DFT results

Within r2SCAN, a (110)-oriented surface of WNiB₂ (Pmma) (without spin polarization) is found to have a work function of 5.0 eV. Experimentally, NiMoO4 (P2/c) has a highest zone-centre phonon of 852 cm⁻¹ (polycrystal, 295 K, Raman spectroscopy). wolframite-type nickel(II) molybdate (P2/c) was studied in PBEsol, harmonic, where its lowest optical phonon at Γ (negative if imaginary) by PBEsol equals 120 cm⁻¹, its highest phonon at Γ without the LO shift by PBEsol equals 774 cm⁻¹, its lowest phonon among the waves that double the cell (negative if imaginary) by PBEsol equals 45 cm⁻¹, its most imaginary phonon (negative, or 0 if there is none) by PBEsol equals 0 cm⁻¹, its top of the phonon spectrum by PBEsol equals 785 cm⁻¹ and its mean phonon frequency by PBEsol equals 380 cm⁻¹.